Computed values

Task: estimate the HSE06 result for chalcopyrite silver aluminum selenide.
Answer: computed min. direct gap 2.35 eV and computed fundamental gap including spin–orbit effects 2.30 eV
In experiments on it, the band gap is 2.55 eV and the band gap is 2.55 eV (chalcopyrite).

Task: estimate the r2SCAN+U result for CuCr2O4 (I41/amd).
Answer: atomic volume 10.2 Å³ per atom
As measured, it has a volume of 10.10 Å³/atom (293 K, diffraction).

Q: What does r2SCAN give for cubic Zn2Ge3O8 (P4332)?
A: The ΔHf is -1.78 eV/atom.

Task: estimate the r2SCAN result for the tetragonal intermetallic LiPd2Ag (114) surface (I4/mmm).
Answer: work function 4.49 eV

Task: estimate the the study of doping limits (r2SCAN, against HSE06's band edges) result for zinc-blende CdTe (F-43m).
Answer: p-type pinning level E_pin − E_VBM -0.24 eV and EC − EF at the n-type doping limit -0.43 eV

Q: What does r2SCAN give for a neutral nitrogen vacancy (VN) in cubic Ti8ON7 (Fm-3m)?
A: The change in total cell magnetization due to one vacancy is 0.00 μB.

Task: estimate the r2SCAN+rVV10 result for orthorhombic La3Si2O (Cmmm).
Answer: largest atomic magnetic moment 0.14 μB, Js 0.06 T and magnitude of the spin polarization at the Fermi level 16 %

Task: estimate the r2SCAN result for hexagonal thorium manganese phosphide (Th2Mn12P7) (P-6).
Answer: bulk elastic modulus 95 GPa